Calculated properties

We ran r²SCAN on ScRhGe in Pnma and found that its atomic volume is 16.6 A^3/atom. When SnBrF in P21 is calculated with r²SCAN, the atomic volume is 27.9 A^3/atom. When NaLiBeF4 in Pnma is calculated with r²SCAN, the atomic volume is 10.8 A^3/atom. When nickel phosphorus triselenide in C2/m is calculated with r2SCAN+rVV10, the atomic volume is 21.5 A^3/atom. We ran HSEsol on OsGa₂ in Fddd and found that its atomic volume is 13.8 A^3/atom. We ran rev-vdW-DF2 on arsenic trisulfide in P6₃ and found that its atomic volume is 25.5 A^3/atom. Experimentally, As2S3 (P21/c) has a volume of 23.14 Å³/atom (diffraction). We ran r²SCAN on LaLuTi₂O₅S₂ in I4mm and found that its atomic volume is 15.3 A^3/atom. We ran r2SCAN+U on SrW₂O₆ in P1 and found that its atomic volume is 13.2 A^3/atom. We ran r²SCAN on CmTiO₃ in Pnma and found that its atomic volume is 12.0 A^3/atom. When shcherbinaite (vanadium pentoxide) is calculated with r2SCAN+rVV10, the atomic volume is 12.3 A^3/atom. Measurements on it find a volume of 12.80 Å³/atom (292 K, diffraction). When Mg₂AlAsN₄ in I4̄ is calculated with r2SCAN+rVV10, the atomic volume is 11.5 A^3/atom. We ran r²SCAN on CdGa₂SnN₄ in Pmn2₁ and found that its atomic volume is 13.3 A^3/atom.